ZrIr (Pnma), (101) surface / PBEsol / work function 3.4 eV
PtTl (P6/mmm) / r²SCAN+rVV10 / shear modulus 43 GPa / Young's modulus 115 GPa
MgZnAlO2(BO3) (Pmc21) / r2SCAN / density 4.23 g/cm³ / energy above competing phases 41 meV/atom / cohesive energy 5.71 eV/atom
Mg3MoN4 (Pmn21) / r²SCANh / formation energy -1.0 eV/atom
CsKSn2O3 (R-3m) / r²SCAN+rVV10 / bulk modulus 35 GPa
ScTiN2 (P4/nmm) / r2SCAN / density 4.84 g/cm³ / energy above competing phases 24 meV/atom / cohesive energy 6.61 eV/atom / states at Fermi level 0.25 per eV per atom
MoReIr2 (Cmcm) / r2SCAN / mean energy of a set of vacancies 3.37 eV
ThCo3 (Cmcm), spin-restricted / r2SCAN / volume 15 Å³/atom
Cu16Sb2Si7Se23 (P1), (010) surface / r2SCAN (remark: may be polar) / surface energy 0.3 J/m2
HfTiIr6 (Fm-3m) / r2SCAN / volume 15 Å³/atom
Zr2Ge2SbTe (P4/nmm) / r²SCAN+rVV10 / net magnetic moment 0.0 μB/atom
HgAs2 (P-3m1), (0001) surface / RPBE / adsorption energy of H by RPBE 1.41 eV
In2Se2S (I41md) / DD-r²SCANH with spin-orbit coupling / excess of the least direct gap over the band gap by DD-r2SCANH 0.00 eV
MoSi2-type Au2Al, (110) surface, slab: large / r2SCAN / adsorption energy of F by r2SCAN -1.23 eV
NaMgSb (P4/nmm), elements: metals / r²SCAN+rVV10 / energy of the cheapest swap of two unlike atoms 1.32 eV
Ti2WO7 (P21/m) / HSE06 / calculated band gap 0.0 eV
Sr4WO7 (P21), (001) surface / RPBE / adsorption energy of H by RPBE 0.20 eV
AgMg2GaSe4 (Pmn21) / r2SCAN / volume 26 Å³/atom
KBa4Ca(BO3)3Te (I4/mcm) / r2SCAN / net magnetic moment 0.0 μB/atom
HfMo7 (C2/m), (130) surface / r2SCAN / work function 3.8 eV
Cs2NdTbTe4 (Pmma) / the study of doping limits (r²SCAN, against HSE06's band edges) / n-type doping limit below the conduction-band bottom -0.95 eV / p-type doping limit above the valence-band top -0.41 eV
Ac3Cu4Ge4 (Immm), (017) surface / r2SCAN / surface energy 1.0 J/m2
Li6PbZnF12 (R-3) / r²SCAN+rVV10 / density 4.06 g/cm³ / energy above competing phases 82 meV/atom / cohesive energy 4.03 eV/atom
BaCa2(AsO4)2 (R-3) / HSE06 / volume 14 Å³/atom
Ca7Ti8TcO24 (Pm) / r2SCAN / bulk modulus 170 GPa
HfTiC2 (R-3m) / PBEsol / calculated band gap 0.0 eV
chalcopyrite ZnSnAs2 / HSE06 / calculated least direct gap 0.69 eV / calculated band gap with spin-orbit coupling 0.57 eV; vs expt.: band gap 0.7 eV, band gap 0.7 eV (polycrystal, thermal gap from Arrhenius slope of high-temperature conductivity)
La23GdCu7AuO48 (P1) / r²SCAN+U / calculated band gap 1.1 eV
Ti25W5N29 (P4/m) / r2SCAN / net magnetic moment 0.0 μB/atom
Co5Ga3 (Cmmm) / r2SCAN / shear modulus 90 GPa / Young's modulus 234 GPa
Ga2AlIrO6 (P21/m), (100) surface / r2SCAN / surface energy 0.9 J/m2
InBrF2 (C2221) / r2SCAN / density 5.23 g/cm³ / energy above competing phases 51 meV/atom / cohesive energy 3.51 eV/atom